hcp Zn (P63/mmc) (at 4 GPa) was studied in DFT (r2SCAN), where its density of states within about 0.2 eV of the Fermi level equals 0.176 states/eV per atom and its mean Fermi velocity equals 15.46 10⁵ m/s.
Within DFT (PBE), NbAl (I4_1/amd, no. 141) is found to have a density of states within about 0.2 eV of the Fermi level of 0.544 states/eV per atom and a mean Fermi velocity of 4.350 10⁵ m/s.
Within DFT (PBEsol), IrCuGa2 (P4/mmm, no. 123) (fixed IrCuAl2 cell) is found to have a density of states within about 0.2 eV of the Fermi level of 0.329 states/eV per atom, a mean Fermi velocity of 5.494 10⁵ m/s, a Drude plasma energy (mean over directions) of 5.137 eV, a Drude plasma energy (in the basal plane) of 4.699 eV, a Drude plasma energy (along c) of 5.918 eV and a resistivity times mean free path, ρλ (mean over directions) of 13.29 10⁻¹⁶ Ω m².
Within DFT-LDA, LaIn3 (Pm-3m, no. 221) (+1.5% [110] uniaxial strain) is found to have a density of states within about 0.2 eV of the Fermi level of 0.499 states/eV per atom.
Within DFT (PBEsol), RuPtAgGa (F-43m, no. 216) (fixed RuPtAgAl cell) is found to have a density of states within about 0.2 eV of the Fermi level of 0.927 states/eV per atom, a mean Fermi velocity of 3.370 10⁵ m/s, a Drude plasma energy (mean over directions) of 4.943 eV and a resistivity times mean free path, ρλ (mean over directions) of 7.927 10⁻¹⁶ Ω m².
Ta2WRu (P4/mmm, no. 123) was studied in DFT-LDA, where its density of states within about 0.2 eV of the Fermi level equals 0.448 states/eV per atom.
TaHf2C3 (P-3m1, no. 164) (fixed TaNb2C3 cell) was studied in DFT (PBEsol), where its density of states within about 0.2 eV of the Fermi level equals 0.226 states/eV per atom, its Drude plasma energy (mean over directions) equals 5.425 eV, its Drude plasma energy (in the basal plane) equals 5.343 eV, its Drude plasma energy (along c) equals 5.587 eV, its resistivity times mean free path, ρλ (mean over directions) equals 12.36 10⁻¹⁶ Ω m² and its resistivity times mean free path, ρλ (in the basal plane) equals 12.78 10⁻¹⁶ Ω m².
NiAg (I4_1/amd, no. 141) was studied in DFT (PBEsol), where its density of states within about 0.2 eV of the Fermi level equals 1.216 states/eV per atom, its mean Fermi velocity equals 2.180 10⁵ m/s, its spin polarisation near the Fermi level equals -56.16 % and its largest spin moment on one atom equals 0.265 μB.
TiMoC (P3m1, no. 156) was studied in revPBE, where its density of states within about 0.2 eV of the Fermi level equals 0.626 states/eV per atom and its mean Fermi velocity equals 1.966 10⁵ m/s.
rock-salt LaS (Fm-3m) (at 1.5 GPa) was studied in PBE+D3, where its density of states within about 0.2 eV of the Fermi level equals 0.545 states/eV per atom, its mean Fermi velocity equals 7.228 10⁵ m/s, its Drude plasma energy (mean over directions) equals 5.894 eV and its resistivity times mean free path, ρλ (mean over directions) equals 10.93 10⁻¹⁶ Ω m².
Within DFT (PBEsol), YTe (P-6m2) (on the lattice of ZrTe) is found to have a density of states within about 0.2 eV of the Fermi level of 1.201 states/eV per atom and a mean Fermi velocity of 2.890 10⁵ m/s.
fcc gold (ε_biax = +2% in the (001) plane, all other strains zero) was studied in DFT-LDA, where its density of states within about 0.2 eV of the Fermi level equals 0.293 states/eV per atom, its mean Fermi velocity equals 13.16 10⁵ m/s, its Drude plasma energy (mean over directions) equals 8.720 eV, its Drude plasma energy (in the basal plane) equals 8.723 eV, its Drude plasma energy (along c) equals 8.715 eV and its resistivity times mean free path, ρλ (mean over directions) equals 8.594 10⁻¹⁶ Ω m². Experiment gives unstrained Au (Fm-3m) a plasma energy of 9.01 eV (unscreened Drude value), a plasma energy of 8.45 eV (Drude fit to optical data) and a plasma energy of 8.7 eV.
B2 RuAl (Pm-3m) (-3% biaxial strain in the (001) plane) was studied in DFT (PBEsol), where its density of states within about 0.2 eV of the Fermi level equals 0.728 states/eV per atom, its mean Fermi velocity equals 5.864 10⁵ m/s, its Drude plasma energy (mean over directions) equals 8.086 eV, its Drude plasma energy (in the basal plane) equals 8.071 eV, its Drude plasma energy (along c) equals 8.118 eV and its resistivity times mean free path, ρλ (mean over directions) equals 5.426 10⁻¹⁶ Ω m².
Within DFT (r2SCAN), Zr2Ni (I4/mcm, no. 140) is found to have a density of states within about 0.2 eV of the Fermi level of 0.934 states/eV per atom.
TiGa (Pm-3m, no. 221) was studied in DFT (PBE), where its density of states within about 0.2 eV of the Fermi level equals 1.324 states/eV per atom and its mean Fermi velocity equals 2.632 10⁵ m/s.
WC-type molybdenum monocarbide (external pressure of 20 GPa) was studied in DFT (r2SCAN), where its density of states within about 0.2 eV of the Fermi level equals 0.185 states/eV per atom, its mean Fermi velocity equals 6.170 10⁵ m/s, its Drude plasma energy (mean over directions) equals 4.400 eV, its Drude plasma energy (in the basal plane) equals 4.582 eV, its Drude plasma energy (along c) equals 4.011 eV and its resistivity times mean free path, ρλ (mean over directions) equals 16.43 10⁻¹⁶ Ω m².